DFT results

Q: What does GGA-PBE give for FeCo(1 0 0) surface [Cmmm] (8.3 Å thick layer)?
A: The work function is 3.42 eV.

Q: What does r2SCAN+D3(BJ)-ATM give for Si substituting for Ga in GaAlNP [Pmm2] (1 in 8)?
A: The average DOS within approximately ±0.4 eV of the Fermi level is 0.057 states/eV per atom.

Q: What does GGA-PBE give for thortveitite-type Mg$_{2}$As$_{2}$O$_{7}$(1 1 0) surface (15.5 Å thick layer) (remark: doubtful: the cells may differ in a second way, such as a distortion that only some of them made, so their differences needn't come from the stated change)?
A: The computed E$_{gap}$ is 3.09 eV.

Q: What does GGA-PBEsol give for NiZnRb$_{2}$Cl$_{6}$ [P$\bar{3}$]?
A: The maximum atom-resolved spin moment is 1.416 Bohr magnetons.

Task: estimate the GGA-PBE result for a two-dimensional crystal of CdI2-type HfSe$_{2}$ (4 ML).
Answer: computed E$_{gap}$ 0.65 eV
Measurements on bulk HfSe2 (1T octahedral layered, P-3m1) find a band gap of 1.13 eV.

Q: What does r2SCAN+D4 give for Cu$_{2}$SrO$_{3}$(1 0 0) surface [Pmmn] (8.0 Å thick layer)?
A: The electron affinity χ is 4.16 eV.

Task: estimate the GGA-PBE result for monoclinic HfO$_{2}$(0 1 0) surface [P2$_{1}$/c] (5.2 Å thick layer) (remark: doubtful: it includes the strain energy of another functional's geometry).
Answer: E$_{surf}$ 2.48 J m⁻²

Q: What does GGA-PBE give for the (11-20) surface of Cd2SSe [R3m] (4.3 Å film)?
A: The computed direct band gap is 1.985 eV.

Task: estimate the r2SCAN+D3(BJ) result for H$_{4}$MgCdO$_{4}$ [C2/m].
Answer: avg. interlayer spacing 4.569 Å

Task: estimate the r²SCAN result for Al2Cl5F [I4/mmm].
Answer: formation energy -1.78 eV per atom

Q: What does HSE give for the (100) surface of Al2PAs [P-4m2] (13.9 Å film)?
A: The electron affinity χ is 4.32 eV.

Task: estimate the GGA-PBEsol result for the (001) surface of anatase-type ZrO2 [I41/amd] (8.1 Å film).
Answer: VBM depth below vacuum 6.00 eV

Q: What does rev-vdW-DF2 give for a sheet of WMoO6 [Pm] (1 layer)?
A: The hole conductivity effective mass (directional harmonic mean) is 1.201 m_0.

Q: What does GGA-PBEsol give for a substitutional antimony impurity at the lead site (SbPb) (4-fold site) in Ti$_{2}$ZrPb$_{3}$O$_{9}$ [Pm] (1 out of 6)?
A: The lattice constant a is 5.760 Å, the unit-cell parameter b is 3.981 Å, the cell length c is 8.962 Å, the average distance from the dopant site to its 4 nearest neighbors is 2.123 Å and the ΔV/V (per-atom volumes) is -0.116 %.

Q: What does GGA-PBEsol give for the (100) surface of IrSbTe [Pca21] (6.4 Å film)?
A: The mean nearest-neighbor separation is 2.584 Å, the height difference between the highest and lowest nuclei in the film is 4.746 Å and the minimum distance between any two atoms is 2.566 Å.

Task: estimate the GGA-PBEsol result for L12 FeNi$_{3}$.
Answer: lattice constant a 3.488 Å, crystallographic density D$_{x}$ 9.074 g cm⁻³, mean nearest-neighbor separation 2.466 Å and minimum distance between any two atoms 2.466 Å
Experimentally, FeNi3 (Pm-3m) has a = 3.552 Å (ordered Cu3Au type).

Q: What does GGA-PBEsol give for a substitutional silicon impurity at the aluminum site (SiAl) in wurtzite AlAs (1 out of 24)?
A: The lattice constant a is 4.007 Å, the cell length c is 6.553 Å, the average distance from the dopant site to its 4 nearest neighbors is 2.413 Å and the ΔV/V (per-atom volumes) is -0.215 %.

Q: What does PBE+D3 give for a substitutional lead impurity at the antimony site (PbSb) in SbSBr [Pnma] (12.5% Pb-doped) (remark: doubtful)?
A: The total magnetic moment per cell is 0.403 Bohr magnetons and the maximum atom-resolved spin moment is 0.050 Bohr magnetons.

Q: What does WC give for a two-dimensional crystal of SnS$_{2}$?
A: The computed E$_{gap}$ is 1.56 eV.

Task: estimate the MACE-MPA-0 (machine-learned potential) result for HfTeSe [P3m1] (remark: doubtful: it includes the strain energy of another functional's geometry).
Answer: energy relative to the composition-weighted average of HfSe$_{2}$ and HfTe$_{2}$ in their P$\bar{3}$m1 forms 4.424 meV per atom

Q: What does LDA give for a neutral gallium monovacancy (VGa) in Al$_{7}$Ga [Cmmm] (32-atom supercell, Ga-rich conditions) (remark: doubtful: it includes the strain energy of another functional's geometry)?
A: The E$_{f}$ is 0.60 eV.

Q: What does GGA-PBE give for Sn substituting for Bi in rhombohedral BiFeO3 [R3c] (1 in 6)?
A: The ΔE$_{sub}$ is 0.10 eV.

Q: What does HSE06@PBE give for AlBN$_{2}$ [R3m]?
A: The computed E$_{gap}$ is 4.47 eV.

Q: What does GGA-PBE give for RhRu [R$\bar{3}$m]?
A: The V/N is 13.9 Å³ per atom.

Task: estimate the GGA-PBEsol result for a substitutional tantalum impurity at the titanium site (TaTi) in Ruddlesden–Popper Ti$_{2}$Sr$_{3}$O$_{7}$ (1 out of 4) (remark: doubtful).
Answer: cell length c 20.32 Å

Q: What does optB88-vdW give for AlGa$_{2}$As$_{3}$(0 1 0) surface [Imm2] (6.1 Å thick layer) (remark: doubtful: it includes the strain energy of another functional's geometry)?
A: The E$_{surf}$ is 0.76 J m⁻².

Q: What does GGA-PBEsol give for a substitutional nitrogen impurity at the oxygen site (NO) (next to 2 Ir and 1 Ru) in IrRuO$_{4}$ [Cmmm] (1-in-16 doping, with -1.5% equibiaxial strain parallel to (100), a {110} plane of the underlying tetragonal lattice)?
A: The lattice constant a is 6.232 Å, the unit-cell parameter b is 6.376 Å, the cell length c is 3.087 Å, the average distance from the dopant site to its 3 nearest neighbors is 1.904 Å and the ΔV/V (per-atom volumes) is 0.084 %.

Task: estimate the GGA-PBE result for L21 InMnNi$_{2}$(1 1 0) surface (8.6 Å thick layer).
Answer: work function 4.46 eV

Task: estimate the GGA-PBE result for Zr$_{3}$Hf$_{3}$Si$_{2}$O$_{16}$ [F222] (remark: doubtful: it includes the strain energy of another functional's geometry).
Answer: formation energy -3.21 eV per atom

Q: What does r²SCAN give for SnCdPbTe$_{3}$(11$\bar{2}$0) surface [P3m1] (4.4 Å thick layer)?
A: The VBM depth below vacuum is 5.14 eV.

Task: estimate the r2SCAN+D3(BJ) result for NbVO$_{4}$ [P2$_{1}$/c].
Answer: average DOS within approximately ±0.4 eV of the Fermi level 0.239 states/eV per atom, spin polarization around the Fermi energy 87.54 % and maximum atom-resolved spin moment 1.415 Bohr magnetons

Q: What does PET-OMat-S (machine-learned potential) give for PtPd$_{7}$Ge$_{4}$Si$_{4}$ [Pm]?
A: The formation energy is -0.50 eV per atom.